First-principles data

PtNiSi2 in Pm; DFT (PBEsol); volume 13.4 Å3/atom
HfCoSi in F-43m; MACE-MPA-0 (machine-learned potential); volume 15.9 Å3/atom
MgZn5O6 in C222, +3% uniaxial strain along [001]; DFT (PBEsol); unit-cell edge length a 4.500 Å; unit-cell parameter b 13.50 Å; length of lattice vector c 4.696 Å; density ρ 5.206 g cm⁻³; ⟨d_NN⟩ 1.974 Å; min. Mg–1NN distance 1.970 Å
VPtTe4 in P2/m, -0.8% [100] uniaxial strain; PBE+D3(BJ); unit-cell edge length a 5.579 Å; unit-cell parameter b 3.839 Å; length of lattice vector c 6.857 Å; density ρ 8.552 g cm⁻³; ⟨d_NN⟩ 2.690 Å; min. Te–1NN distance 2.675 Å
zinc silicon phosphide in P3m1; r2SCAN+rVV10; electronic density of states near the Fermi level (within about 0.2 eV) 0.168 states/eV per atom; ⟨v_F⟩ 3.388 10⁵ m/s
Ca2NbSnO6 in I4/m; DFT (r2SCAN); density ρ 5.061 g cm⁻³; ⟨d_NN⟩ 2.112 Å; unit-cell edge length a 5.609 Å; length of lattice vector c 8.087 Å; average nearest-neighbor distance at the 8-coordinate Ca site 2.629 Å
HfWN2 in P-3m1, ε_biax = +1% in the (10-10) plane; DFT (PBEsol); electronic density of states near the Fermi level (within about 0.2 eV) 0.210 states/eV per atom; ⟨v_F⟩ 4.233 10⁵ m/s; strain-induced change in total energy 4.252 meV/atom; average in-plane stress (tensile positive) 6.528 GPa
NaCuMnO2 in Pnma; PBE+U; maximum local spin moment 4.170 μB
CdI2-type titanium ditelluride, P = 4 GPa; PBE+D3(BJ); volume 23.3 Å3/atom [experiment: TiTe2 (P-3m1) at ambient pressure: volume = 26.76 Å³/atom (diffraction)]
Rb2Ca2FeO4 in C2/m; DFT (r2SCAN); magnetic moment 0.45 Bohr magnetons per atom
CuGeAlAs2 in Pmmm; SevenNet-l3i5 (machine-learned potential); volume 20.7 Å3/atom
rock-salt SiC in Fm-3m; AM05 (remark: doubtful: it includes the strain energy of another functional's geometry); formation energy 0.37 eV atom⁻¹ [experiment: SiC (3C, F-43m): formation enthalpy = -66.9 kJ/mol (300 K)]
In3AlAs4 in Cm; DFT (PBEsol); density ρ 5.215 g cm⁻³; ⟨d_NN⟩ 2.545 Å; unit-cell edge length a 15.66 Å; unit-cell parameter b 4.222 Å; length of lattice vector c 7.299 Å; interaxial angle β in the conventional cell 117.7 °
InGaS2, 2D sheet, fixed InGaSe2 cell; DFT (PBE); electron affinity (EA) 5.14 eV
BST50 in P4/mmm, ε_biax = -1% in the (110) plane; DFT (r2SCAN) (remark: doubtful); hole conductivity effective mass (directional harmonic mean) 1.176 m0
Be2Ta in Fd-3m, at 12 GPa; r2SCAN+SOC; minimum optical phonon frequency ω_min at the Γ point (imaginary modes negative) 193.0 cm^-1